DFT results

crystal, symmetry, theory, remark, atomic volume [Å^3/atom], lab value
rhombohedral SnTe, -, HSE06, -, 32.8, SnTe (Fm-3m): volume = 31.55 Å³/atom (diffraction)
tetragonal PbTiO3, P4mm, SevenNet-0 (machine-learned potential), doubtful: it relaxed to a cell whose proportions differ from the given one's by over 8%, 14.3, "volume = 12.62 Å³/atom (298 K, diffraction)"